With HSE06 hybrid DFT, we obtain for the (1 0 0) surface plane of NiCo₂Mo (I4̄m2) (film thickness 5.3 Å) (remark: doubtful: it includes the strain energy of another functional's geometry) a surface energy σ of 2.4 J/m^2. With DFT (PBEsol), we obtain for a manganese atom occupying a chromium lattice site in MoVCrO₇ (P1̄) (1 out of 4) a M_tot per cell of 13 μ_B and a maximum local spin moment of 3.177 μ_B. Calculations on NbTa₅N₃ (R3) with DFT (PBEsol) yield a DOS within ~0.4 eV of EF of 0.411 states/eV per atom. With r2SCAN meta-GGA, we obtain for a palladium atom occupying a cobalt lattice site in Pt₄CoFe₅ (Pmmm) (1 out of 4) a DOS within ~0.4 eV of EF of 0.652 states/eV per atom, a spin polarisation in the vicinity of the Fermi level of -62.07 %, a M_tot per cell of 75.02 μ_B and a maximum local spin moment of 3.310 μ_B. Calculations on the (1 1 0) surface plane of RhNaK₂F₆ (Fm3̄m) (film thickness 11.8 Å) with HSE06 hybrid DFT yield an E_vac − E_CBM of 2.6 eV. Experimentally, undoped SnSe (orthorhombic alpha-SnSe, Pnma) has a band gap of 0.96 eV (single crystal, 300 K). With mTASK, we obtain for a bismuth atom occupying a tin lattice site in SnSe (I4/m) (1 out of 12) a calculated widest DOS gap near the Fermi level EF of 1.833 eV and a calculated energy gap between occupied and unoccupied states of 0.000 eV. Calculations on the (112̄0) surface plane of Al₂Cu₃Pt₂ (R3m) (film thickness 6.9 Å) with r2SCAN meta-GGA yield a work function Φ of 4.7 eV. With HSE06 hybrid DFT, we obtain for the neutral phosphorus self-interstitial in La₄SbP₂Se (P2/m) (supercell of 32 atoms) a DOS within ~0.4 eV of EF of 0.271 states/eV per atom. Calculations on the (10-10) surface of MgFe2 (P63/mmc) (8.3 Å film) with DFT (PBEsol) yield a work function Φ of 4.0 eV. Calculations on a neutral In vacancy (site 2 of 4) in In2GaAlP4 (Pm) (32-atom cell, from the pure elements) with DFT (PBEsol) yield an energy of formation of 4.0 eV. With DD-r²SCANH, we obtain for a nitrogen atom occupying an oxygen lattice site (next to 2 Ca and 2 Sn) in Sn₂Ca₃O₇ (Cmc2₁) (1 out of 14) a calculated widest DOS gap near the Fermi level EF of 3.943 eV, a calculated energy gap between occupied and unoccupied states of 3.943 eV, a M_tot per cell of 1 μ_B and a maximum local spin moment of 0.605 μ_B. Calculations on the (1 0 0) surface plane of In₃Ca₂ (Fdd2) (film thickness 10.8 Å) with r2SCAN meta-GGA yield a work function Φ of 3.4 eV. With HSE06 hybrid DFT, we obtain for a neutral chlorine vacancy defect in Bi₂TmO₄Cl (P4/mmm) (32-atom cell, chemical potentials of the pure elements) (remark: doubtful: it includes the strain energy of another functional's geometry) an energy of formation of 8.5 eV. Calculations on an indium atom occupying an aluminum lattice site in AlZr₃C₂ MAX phase (1 out of 6) with r2SCAN meta-GGA yield a substitution energy of -0.3 eV. Calculations on the (1 1 0) surface plane of InCsBr₃ (Fm3̄m) (film thickness 16.1 Å) with HSE06 hybrid DFT yield a surface energy σ of 0.1 J/m^2. With HSE06 hybrid DFT, we obtain for the (1 0 0) surface plane of CoPTe (Pmn2₁) (film thickness 7.2 Å) (remark: doubtful) a calculated energy band gap of 0.4 eV. Calculations on the (0 0 1) surface plane of orthorhombic antiperovskite Sr₃SiO (film thickness 14.1 Å) with r2SCAN meta-GGA yield an ionisation energy of 1.8 eV. Calculations on a nickel atom occupying a tin lattice site in kesterite SnZnCu₂Se₄ (I4̄) (1 out of 5) with DFT (PBEsol) (remark: doubtful: the moment doesn't fit the electron count, so bands are partly filled on this k-mesh) yield a M_tot per cell of 1.186 μ_B and a maximum local spin moment of 0.643 μ_B. Calculations on Ca₂SrTe₃ (P3̄m1) with PET-OMAD-S (machine-learned potential) yield a Voigt–Reuss–Hill shear modulus of 23.54 GPa, a modulus of elasticity (Hill average) of 57.68 GPa, an elastic stiffness coefficient c11 of 63.79 GPa, an elastic stiffness coefficient c12 of 16.52 GPa, an elastic stiffness coefficient c13 of 23.81 GPa and an elastic stiffness coefficient c33 of 59.18 GPa. Calculations on a neutral gallium vacancy defect (next to 3 P and 1 Sb) in ordered GaP₀.₈Sb₀.₂ (I4̄) (supercell of 30 atoms) with r2SCAN meta-GGA yield a calculated widest DOS gap near the Fermi level EF of 1.124 eV and a calculated energy gap between occupied and unoccupied states of 0.000 eV. With r²SCAN+D3(BJ), we obtain for CoMnO₄ (C2/m) a maximum local spin moment of 2.678 μ_B. With HSEsol, we obtain for MgBaO₂ (P3₁21) a calculated energy band gap of 4.7 eV. With HSE06 hybrid DFT, we obtain for neutral antisite cadmium on the zinc sublattice in ordered Cd₀.₇₅Zn₀.₂₅Se₀.₅Te₀.₅ (Pmm2) (supercell of 32 atoms) a calculated widest DOS gap near the Fermi level EF of 1.363 eV and a calculated energy gap between occupied and unoccupied states of 1.363 eV. With HSE06+D3(BJ), we obtain for VMoWSe₆ (Cm) a net spin moment of 0.1 μ_B/atom. When Na2WO4 (Fd-3m) is measured, the volume is 13.59 Å³/atom (298 K, diffraction). With DFT (PBEsol), we obtain for Na2WO4 (R-3) a mean atomic volume of 18 Å^3/atom. With DFT (PBEsol), we obtain for the (0 0 1) surface plane of HgNa₂F₄ (C2/m) (film thickness 10.2 Å) an ionisation energy of 6.6 eV. Calculations on Heusler MnFe2Al (Fm-3m) with PBEsol+DMFT (remark: not the ground state) yield a largest local d moment surviving at long times in the paramagnet of 2.323 μ_B and a highest instantaneous on-site magnetic moment of the d electrons of 2.787 μ_B. Calculations on neutral oxygen at an interstitial site in SbP (P1̄) (supercell of 36 atoms) with rVV10 yield a greatest distance moved by any host atom of 0.314 Å. With EV93, we obtain for the (1 0 0) surface plane of CuAsSe₂ (Pna2₁) (film thickness 3.8 Å) an E_vac − E_CBM of 4.0 eV. With DFT-LDA, we obtain for NbTeSeI₂ (C2/m) a calculated minimum direct band gap of 0.862 eV. With HSE06+D3(BJ), we obtain for a 2D sheet of Bi₂ZnF₁₂ (P1̄) (N = 2 layers) an ionisation energy of 12.2 eV. Calculations on CuMg₇Si₄ (Cm) (middle dopant–dopant configuration) with HSE06 hybrid DFT yield a DOS within ~0.4 eV of EF of 0.227 states/eV per atom.